InVCSn (space group No. 156), under 0.5 GPa by r2SCAN -> computed band gap E_g 0.0 eV
AlIn₃P₂As₂ (space group No. 25), +3% biaxial strain parallel to (001), zero out-of-plane strain by GLLB-SC -> computed band gap E_g 0.7 eV
CuAu-ordered AlGaAs₂, (001) biaxial strain, ε = +2% by GW (G₀W₀@PBE) -> computed band gap E_g 1.3 eV
TlSe-type TlS, under 8 GPa by PBEsol -> computed band gap E_g 0.0 eV [lab value: TlS (I4/mcm) at ambient pressure: band gap = 0.9 eV]
GaAlIn₂Se₆ (space group No. 1), in the In₂AlGaS₆ lattice by PBE -> computed band gap E_g 0.7 eV
In₂Zn₃S₆ (space group No. 156), under uniaxial strain of +0.75% in the [1-100] direction by LDA -> computed band gap E_g 0.2 eV [lab value: unstrained In2Zn3S6 (P3m1): band gap = 2.8 eV (optical absorption)]
VLiF₅ (space group No. 15), nonmagnetic calculation by PBE0 -> computed band gap E_g 0.0 eV
MoWTe₄, 2D sheet, in-plane strain: -2.4%, biaxial by HSE06@PBE -> computed band gap E_g 1.6 eV
AgAuNi₂ (space group No. 10) by PBEsol -> computed band gap E_g 0.0 eV
MnCoO₂ (space group No. 166) by WC -> computed band gap E_g 0.0 eV
1T-PtSe₂, under uniaxial strain of -2% in the [0001] direction by PBE+D3(BJ) -> computed band gap E_g 0.0 eV [lab value: PtSe2 (1T, P-3m1): band gap = 0.62 eV (film, bilayer, scanning tunneling spectroscopy)]
Al6MoO12 (space group R-3) by HSE06 -> computed band gap E_g 3.7 eV
CdSSe₄ (space group No. 31), under uniaxial strain of -0.8% in the [100] direction by HSE06@PBE -> computed band gap E_g 1.3 eV
ZnNa₂Br₄ (space group No. 62), -2.25% biaxial strain parallel to (001), zero out-of-plane strain by optB86b-vdW -> computed band gap E_g 3.8 eV
MoZrO₅ (space group No. 6), (010) biaxial strain, ε = +2% by PBE -> computed band gap E_g 0.9 eV
InGa2BN4 (space group Cm), at 5 GPa by HSE06@PBE -> computed band gap E_g 2.4 eV
M'-YTaO4 (space group P2/c), -0.5% uniaxial strain along [010] by PBE -> computed band gap E_g 4.0 eV [lab value: YTaO4 (P2/c): optical gap = 5.1 eV (at an unstated temperature, from absorption and luminescence, on a powder)]
Cd₂STe (space group No. 115), (110) biaxial strain, ε = +0.5% by HSE06@PBE -> computed band gap E_g 1.1 eV
YScInN3 (space group I4mm), -1% biaxial strain in the (100) plane by HSE03 -> computed band gap E_g 1.5 eV
TiCr3N2 (space group Imm2), on the lattice of TiMo3N2 by LAK (remark: doubtful) -> computed band gap E_g 0.0 eV
CaKCO₃F (space group No. 187), +2% biaxial strain parallel to (0001), zero out-of-plane strain by vdW-DF-cx -> computed band gap E_g 4.5 eV
SnGe₂Si₃N₈ (space group No. 6), under uniaxial strain of -1% in the [100] direction by PBEsol -> computed band gap E_g 2.5 eV
Ni₃PtCo₃Fe (space group No. 99), +2% [001] uniaxial strain, lateral dimensions fixed by BLYP -> computed band gap E_g 0.0 eV
PdPtTi₂Si₂ (space group No. 31), under uniaxial strain of -1.2% in the [001] direction by LDA -> computed band gap E_g 0.0 eV
GaS (space group P63mc) by GLLB-SC -> computed band gap E_g 2.6 eV [lab value: GaS (P63/mmc): band gap = 2.53 eV]
AlGaN₂ (space group No. 8), Cm ordered phase, 44% dissimilar pairs by PBEsol -> computed band gap E_g 2.9 eV
V₂MgO₆ (space group No. 12), under uniaxial strain of -1.6% in the [100] direction by PBEsol -> computed band gap E_g 2.6 eV
In3P2As (space group Pmm2), +2% biaxial strain in the (001) plane, other dimensions held by PBE0 -> computed band gap E_g 1.4 eV
GaInSc₂O₆ (space group No. 146), (0001) biaxial strain, ε = -2.4% by PBEsol -> computed band gap E_g 3.4 eV
Hg3PO4Br (space group P213) by PBE -> computed band gap E_g 2.6 eV
Al₂AsSb (space group No. 156) by r2SCAN -> computed band gap E_g 0.9 eV
Si2CSn (space group R3m), at 8 GPa by LDA -> computed band gap E_g 0.0 eV